Simulation summary

Ge3N4 (#220) / PET-OMAD-S (machine-learned potential) / energy per atom referenced to the P63/m structure 46.83 meV/atom
ordered Ge0.75Si0.25 (#12), +1% uniaxial deformation along [001] / DFT-LDA / largest Si–ligand distance in the first coordination shell 2.409 angstrom / average lateral strain -0.199 %
TlGaSSe (#156) / DFT (PBEsol) (remark: doubtful: the gap is so narrow that the bands may be crossed or inverted) / computed band-gap energy 0.13 eV
Au3TaS2Te2 (#35) / MACE-MPA-0 (machine-learned potential) / lowest optical-branch frequency at the BZ center (negative for an imaginary mode) 15.25 cm^-1
yttrium gallium nitride Y3GaN4 (#156), under 16 GPa / LDA (VWN) / computed band-gap energy 0.91 eV
double perovskite La2CrFeO6 (#148), +3% uniaxial deformation along [1-100] / MACE-MPA-0+D3(BJ) (machine-learned potential) / cell volume per atom 12.3 Å3/atom
CuPAsI (Pmm2) / DFT (PBEsol) / lowest optical-branch frequency at the BZ center (negative for an imaginary mode) -43.11 cm^-1
WVO4 (Pmn21), +1.5% biaxial strain in the (010) plane / DFT (PBE) / N(E) within ~0.4 eV of EF 0.451 states/eV per atom / near-EF spin polarization 38.77 % / maximum atom-resolved spin moment 1.582 Bohr magnetons / energy difference ΔE with respect to the unstrained lattice 4.079 meV/atom / mean in-plane normal stress in the tension-positive convention 4.368 GPa
lutetium ruthenium iron silicide Lu2RuFeSi2 (#115), with the lattice vectors of Ce2RuFeSi2 / TPSS / computed band-gap energy 0.00 eV
In3PAs2 (#156) / MS2 / enthalpy of formation -0.23 eV/atom
scandium niobium oxide ScNbO4 (#115), under 5 GPa / DFT (PBE) / length of lattice vector a 3.488 angstrom / unit cell dimension c 5.170 angstrom / density 5.329 g/cm3 / average nearest-neighbor distance ⟨dNN⟩ 2.007 angstrom / shortest Sc nearest-neighbour distance 2.043 angstrom / largest Sc–ligand distance in the first coordination shell 2.043 angstrom
hafnium zirconium molybdenum oxide HfZr2MoO8 (#115) / DFT (PBE) / density 7.338 g/cm3 / average nearest-neighbor distance ⟨dNN⟩ 2.094 angstrom / length of lattice vector a 3.585 angstrom / unit cell dimension c 10.30 angstrom / average Mo-site bond length (4 nearest neighbors) 2.086 angstrom
ordered Na0.5Li0.5CuSe (#71) / DFT (PBEsol) / length of lattice vector a 5.480 angstrom / b-axis lattice constant 10.12 angstrom / unit cell dimension c 10.81 angstrom / density 3.491 g/cm3 / average nearest-neighbor distance ⟨dNN⟩ 2.396 angstrom / shortest Cu nearest-neighbour distance 2.243 angstrom
intermetallic Ir2Cu3Al3 (#187) / DFT (PBE) / enthalpy of formation -0.34 eV/atom
barium iron niobium oxide Ba2FeNbO6 (#123), (001) biaxial strain, ε = +2% / PET-OMat-S (machine-learned potential) / energy difference ΔE with respect to the unstrained lattice 9.388 meV/atom / mean in-plane normal stress in the tension-positive convention 5.181 GPa
CdZnSe2 (P3m1), +1% biaxial strain in the (0001) plane / mBJ / computed band-gap energy 2.19 eV; vs observed: unstrained CdZnSe2 (alloy, F-43m): band gap = 2.1 eV (experimental value quoted from Adachi's 2009 compilation)